| Compound | Symmetry | Case | Theory | Volume [Å³ per atom] | observed |
|---|---|---|---|---|---|
| tetragonal thallium indium diselenide | I4/mcm | - | LDA | 26.2 | volume = 27.77 Å³/atom (diffraction) |
| Sn4Ge3Si5 | Cm | +2% biaxial strain in the (010) plane | AM05 | 28.4 | - |
| LiInS2 | P3m1 | - | r2SCAN+D3(BJ) | 22.4 | LiInS2 (Pna21): volume = 22.43 Å³/atom (diffraction) |
| tetragonal Hg₂SSe | P4̄m2 | - | AM05 | 26.7 | - |